When CrB-type VB (-4.5% uniaxial deformation along [010]) is calculated with PET-OMAD-S (machine-learned potential), the cell volume per atom is 9 Å3/atom. In experiments on unstrained VB (Cmcm), the volume is 9.43 Å³/atom (diffraction). We ran DFT-r2SCAN on orthorhombic Ga₄Nb₃Ti in Pmm2 (+2% isotropic strain within the (001) plane) and found that its cell volume per atom is 17 Å3/atom. When rock salt CdSe is calculated with HSE06+D3(BJ), the cell volume per atom is 22 Å3/atom. In the lab, CdSe (P63mc) shows a volume of 28.05 Å³/atom (diffraction). We ran DFT-r2SCAN on MgAg2TeSe4 in P2/m and found that its cell volume per atom is 22 Å3/atom. We ran BEEF-vdW on hexagonal NbC in P6̄m2 (-0.8% uniaxial deformation along [0001]) and found that its cell volume per atom is 12 Å3/atom. Measurements on unstrained NbC (Fm-3m) find a volume of 11.16 Å³/atom (diffraction). We ran DFT-PBEsol on hexagonal Ga₂PbPt₂ in P6₃/mmc and found that its cell volume per atom is 19 Å3/atom. We ran DFT-PBEsol on rhombohedral Zn₂Hg₂MgTe₅ in R3m and found that its cell volume per atom is 32 Å3/atom. When tetragonal Cs₂HI in P4/mbm is calculated with PET-OMAD-S+D3(BJ) (machine-learned potential), the cell volume per atom is 37 Å3/atom. We ran DFT-r2SCAN on Mn2CoPt2Ni in P4mm (remark: not the ground state) and found that its cell volume per atom is 14 Å3/atom. When monoclinic Ta₃SBr₇ in Cm (-1.5% uniaxial deformation along [010]) is calculated with r2SCAN+D3(BJ), the cell volume per atom is 25 Å3/atom. We ran DFT (LDA) on Cu and found that its cell volume per atom is 11 Å3/atom. In the lab, it shows a volume of 11.81 Å³/atom (diffraction). When cubic AlIrZrBe in F4̄3m is calculated with DFT-PBEsol, the cell volume per atom is 15 Å3/atom. We ran DFT-r2SCAN on tetragonal GaZr₄Si in I422 and found that its cell volume per atom is 20 Å3/atom. We ran DFT-PBEsol on tetragonal Cu₂GdGe₂ in I4/mmm and found that its cell volume per atom is 17 Å3/atom. We ran HSE06+D3 on Si2H2Cl4 in P21/c (at 1 GPa) and found that its cell volume per atom is 22 Å3/atom. We ran DFT-HSE06 on tetragonal Ga₂TlAg₃Se₆ in I4̄ and found that its cell volume per atom is 26 Å3/atom. When rhombohedral Al₂Zr₅C₃ in R3̄m is calculated with HSEsol, the cell volume per atom is 16 Å3/atom. We ran DFT-r2SCAN on brookite TiO₂ in Pbca (-0.75% uniaxial deformation along [100]) and found that its cell volume per atom is 11 Å3/atom. Experimentally, unstrained TiO2 (Pbca) has a volume of 10.72 Å³/atom (diffraction). When trigonal Ti₃S₄Te₂ in P3̄m1 is calculated with rev-vdW-DF2, the cell volume per atom is 21 Å3/atom. When L12 Pt₃V (1.5 GPa) is calculated with MEAM (force field), the cell volume per atom is 14 Å3/atom. When Pt3V (Pm-3m) at ambient pressure is measured, the volume is 14.59 Å³/atom (diffraction). We ran N12 on KTlI2 in R-3m (at 4 GPa) and found that its cell volume per atom is 37 Å3/atom. When orthorhombic PbCs₂F₂Br₂Cl₂ in Fmmm is calculated with DFT-PBEsol, the cell volume per atom is 31 Å3/atom. We ran TPSS on HfSe2 in Pca21 and found that its cell volume per atom is 23 Å3/atom. When monoclinic Cr₂V₂C₃ in C2/m is calculated with PET-OMat-S (machine-learned potential), the cell volume per atom is 10 Å3/atom. When FePt9Cu2 in P4/mmm is calculated with PET-OMat-S (machine-learned potential), the cell volume per atom is 15 Å3/atom. When Ti2Co3Cu2 in R3m is calculated with SevenNet-l3i5 (machine-learned potential), the cell volume per atom is 13 Å3/atom. We ran optB88-vdW on tetragonal Al₄Mo in I4/m and found that its cell volume per atom is 15 Å3/atom. When HfSnSe4 in P-3m1 (-1% biaxial strain in the (0001) plane) is calculated with optB88-vdW, the cell volume per atom is 26 Å3/atom. We ran DFT-PBEsol on LiCuSnTe3 in P21/m and found that its cell volume per atom is 26 Å3/atom. We ran DFT-PBEsol on trigonal Al₃In₃N₄As₂ in P3m1 and found that its cell volume per atom is 16 Å3/atom. When CaK2Se2 in P-3m1 is calculated with DFT-PBEsol, the cell volume per atom is 31 Å3/atom. We ran PET-OMAD-S (machine-learned potential) on tetragonal Al₂SbBi in P4̄m2 and found that its cell volume per atom is 30 Å3/atom.